DFT results

Compound & Space group & Case & Theory & Remark & Result & expt. \\
\hline
Sc4Sb3Se & Pm-3m & - & GGA-PBEsol & - & incompressibility 76 GPa & - \\
BaCa4O5 & C2/m & - & DFT-LDA & - & m$_{h}$* (harmonic average over directions) 0.974 m_0 & - \\
CdSc$_{2}$InN & P4/mmm & - & GGA-PBEsol & - & in-plane ρ$_{0}$ × λ (⊥ c) 15.95 10⁻¹⁶ Ω m²; ρ$_{0λ}$ along c 18.21 10⁻¹⁶ Ω m²; Poisson's ratio ν$_{H}$ in the Hill approximation 0.245; polycrystalline longitudinal elastic wave velocity v$_{l}$ 5.400 km/s; shear sound speed (polycrystalline) 3.137 km/s; Debye temperature from elastic constants 397.4 K & - \\
In$_{3}$WTe$_{2}$ & I4/mmm & - & GGA-PBEsol & - & mass density 7.964 g/cm³; mean nearest-neighbor separation 2.831 angstrom; cell length a 3.755 angstrom; lattice parameter c 23.17 angstrom; average of the 6 shortest interatomic distances from the W site 2.695 angstrom & - \\
K$_{3}$YLu$_{2}$Te$_{6}$ & C2/m & - & r2SCAN-L & - & cell volume per atom 34.6 Å³ per atom & - \\
ordered ZnS$_{0.5}$Te$_{0.5}$ & P3m1 & +2% uniaxial strain along [11-20] & DFT-LDA & doubtful: the gap is so narrow that the bands may be crossed or inverted & calculated band gap 0.12 eV & unstrained ZnS0.5Te0.5 (alloy): band gap 2.36 eV \\
VPt3 & Pm-3m & - & r²SCAN & - & cell volume per atom 14.8 Å³ per atom & volume 14.49 Å³/atom (diffraction) \\
Hg2Zn3S2Te3 & Imm2 & +1% uniaxial strain along [100] & Stillinger-Weber (force field) & without LO-TO splitting & ω$_{max}$(Γ) 412 1/cm & - \\
MoS2 & R-3m & on the lattice of HfS2 & r2SCAN+rVV10 & - & lowest optical phonon frequency at Γ (imaginary shown as negative) 193.0 1/cm & - \\
Cd$_{2}$Pb$_{3}$S$_{3}$Se$_{2}$ & Imm2 & - & GGA-PBEsol & without LO-TO splitting & ω$_{max}$(Γ) 247 1/cm & - \\
Tl$_{2}$PdClBr$_{3}$ & Amm2 & - & MACE-MPA-0 (machine-learned potential) & - & Voigt–Reuss–Hill shear modulus 5.23 GPa; Hill-averaged Young's modulus 13.51 GPa; Poisson's ratio ν$_{H}$ in the Hill approximation 0.293; polycrystalline longitudinal elastic wave velocity v$_{l}$ 1.883 km/s; shear sound speed (polycrystalline) 1.019 km/s; Debye temperature from elastic constants 101.4 K & - \\
W2O2Cl3F3 & Pm & - & r2SCAN+rVV10 & - & cell volume per atom 20.2 Å³ per atom & - \\